Crystal  Space group  Case  observed  Theory  Remark  Result
In3S  R-3m  on the lattice of In3Se  -  DFT-PBEsol  doubtful  Drude plasma energy (in the basal plane) 5.456 eV
TiPtRhZn  I-4m2  -  -  DFT (r2SCAN)  doubtful  Drude plasma energy (in the basal plane) 2.547 eV
LuScSe2  R3m, rhombohedral  -  -  DFT (r2SCAN)  doubtful  Drude plasma energy (in the basal plane) 2.137 eV
ScLaAl2Si2  P-3m1  -  -  DFT (r2SCAN)  doubtful  Drude plasma energy (in the basal plane) 3.151 eV
HfRhPtSi  I-4m2, tetragonal  constrained to the HfRhPtAl lattice  -  DFT (r2SCAN)  doubtful  Drude plasma energy (in the basal plane) 3.320 eV; Drude plasma energy (along c) 3.918 eV; resistivity times mean free path, ρλ (in the basal plane) 11.03 10⁻¹⁶ Ω m²
Sc2SnN  R-3m  -  -  DFT-PBEsol  doubtful  Drude plasma energy (in the basal plane) 4.766 eV; Drude plasma energy (along c) 2.046 eV; resistivity times mean free path, ρλ (along c) 59.12 10⁻¹⁶ Ω m²
Ag2RhCu  P4mm, tetragonal  -  -  DFT-PBEsol  -  Drude plasma energy (in the basal plane) 5.679 eV; Drude plasma energy (along c) 4.268 eV; resistivity times mean free path, ρλ (mean over directions) 8.487 10⁻¹⁶ Ω m²; resistivity times mean free path, ρλ (in the basal plane) 7.013 10⁻¹⁶ Ω m²; resistivity times mean free path, ρλ (along c) 14.65 10⁻¹⁶ Ω m²; Poisson's ratio (Hill average) 0.363
IrB  I4_1md, tetragonal  -  -  BEEF-vdW  doubtful  Drude plasma energy (in the basal plane) 2.996 eV
Ca2CuAuN  P4/mmm, tetragonal  -  -  DFT (r2SCAN)  doubtful  Drude plasma energy (in the basal plane) 3.461 eV
Ta3In  P4/mmm  -  -  DFT (r2SCAN)  doubtful  Drude plasma energy (in the basal plane) 4.261 eV
LaInAlGe2  P3m1, trigonal  constrained to the SrInAlGe2 lattice  -  DFT (r2SCAN)  doubtful  Drude plasma energy (in the basal plane) 4.452 eV
TiNiSi4  R-3m, rhombohedral  -  -  DFT-PBEsol  doubtful  Drude plasma energy (in the basal plane) 2.824 eV; Drude plasma energy (along c) 3.753 eV; resistivity times mean free path, ρλ (along c) 16.43 10⁻¹⁶ Ω m²
YIr2Al3  P6/mmm, hexagonal  -  -  DFT (r2SCAN)  doubtful  Drude plasma energy (in the basal plane) 3.877 eV
In3Te  R-3m, rhombohedral  -  -  DFT (r2SCAN)  doubtful  Drude plasma energy (in the basal plane) 5.845 eV
Zn4La  I4/mmm, tetragonal  -  -  DFT-PBEsol  doubtful  Drude plasma energy (in the basal plane) 4.582 eV; Drude plasma energy (along c) 5.583 eV
HfGe  P6_3/mmc, hexagonal  -  -  DFT (r2SCAN)  doubtful  Drude plasma energy (in the basal plane) 2.470 eV
SrLa2InN  P4/mmm  -  -  DFT-PBEsol  doubtful  Drude plasma energy (in the basal plane) 2.486 eV
Sc3Ir2Ga  P4/mmm, tetragonal  -  -  DFT-PBEsol  doubtful: two programs disagree under PBEsol  Drude plasma energy (in the basal plane) 3.094 eV; resistivity times mean free path, ρλ (in the basal plane) 21.86 10⁻¹⁶ Ω m²
ScHfZnGa  P4mm  -  -  DFT-PBEsol  doubtful  Drude plasma energy (in the basal plane) 2.277 eV
CaCu5-type SrPt5  -  -  -  DFT-PBEsol  doubtful  Drude plasma energy (in the basal plane) 4.426 eV
MoCuAl2  P4/mmm, tetragonal  -  -  DFT-PBEsol  -  Drude plasma energy (in the basal plane) 4.325 eV; Drude plasma energy (along c) 5.649 eV; resistivity times mean free path, ρλ (mean over directions) 11.28 10⁻¹⁶ Ω m²; resistivity times mean free path, ρλ (in the basal plane) 13.67 10⁻¹⁶ Ω m²; resistivity times mean free path, ρλ (along c) 8.360 10⁻¹⁶ Ω m²; Poisson's ratio (Hill average) 0.291
Cu2AgZn  P4/mmm, tetragonal  -  -  DFT-PBEsol  doubtful  Drude plasma energy (in the basal plane) 8.932 eV; resistivity times mean free path, ρλ (mean over directions) 7.597 10⁻¹⁶ Ω m²; resistivity times mean free path, ρλ (in the basal plane) 7.160 10⁻¹⁶ Ω m²
hcp Pd  -  -  Pd (Fm-3m): plasma energy 5.46 eV (Drude fit by eye to infrared optical constants)  N12  doubtful  Drude plasma energy (in the basal plane) 6.287 eV
Sc2SnC  R-3m, rhombohedral  -  -  DFT (r2SCAN)  doubtful  Drude plasma energy (in the basal plane) 5.673 eV; Drude plasma energy (along c) 1.930 eV; resistivity times mean free path, ρλ (along c) 48.95 10⁻¹⁶ Ω m²
TaNiP  P-6m2, hexagonal  constrained to the HfNiP lattice  -  DFT (r2SCAN)  doubtful  Drude plasma energy (in the basal plane) 1.629 eV
Sc3Ga  I4/mmm, tetragonal  -  -  DFT-PBEsol  doubtful  Drude plasma energy (in the basal plane) 2.434 eV
Hf2VRu  P4/mmm, tetragonal  -  -  DFT-PBEsol  not the ground state  Drude plasma energy (in the basal plane) 5.859 eV; Drude plasma energy (along c) 4.993 eV; resistivity times mean free path, ρλ (mean over directions) 6.732 10⁻¹⁶ Ω m²; resistivity times mean free path, ρλ (in the basal plane) 6.102 10⁻¹⁶ Ω m²; resistivity times mean free path, ρλ (along c) 8.480 10⁻¹⁶ Ω m²; Poisson's ratio (Hill average) 0.302
CaTiCu2  P4/mmm, tetragonal  -  -  DFT-PBEsol  -  Drude plasma energy (in the basal plane) 4.386 eV; Drude plasma energy (along c) 2.224 eV; resistivity times mean free path, ρλ (mean over directions) 11.31 10⁻¹⁶ Ω m²; resistivity times mean free path, ρλ (in the basal plane) 8.457 10⁻¹⁶ Ω m²; resistivity times mean free path, ρλ (along c) 34.66 10⁻¹⁶ Ω m²; Poisson's ratio (Hill average) 0.307
CaLaIr  P3m1, trigonal  -  -  DFT (r2SCAN)  doubtful  Drude plasma energy (in the basal plane) 2.068 eV; resistivity times mean free path, ρλ (in the basal plane) 49.02 10⁻¹⁶ Ω m²
Y3Ru2Pt  P4/mmm, tetragonal  constrained to the Y3Ru2Ni lattice  -  DFT-PBEsol  doubtful  Drude plasma energy (in the basal plane) 4.309 eV
MgTi2C  R-3m, rhombohedral  -  -  DFT-PBEsol  doubtful  Drude plasma energy (in the basal plane) 2.950 eV
Zr4Au  I4/mmm, tetragonal  -  -  DFT-PBEsol  doubtful  Drude plasma energy (in the basal plane) 3.538 eV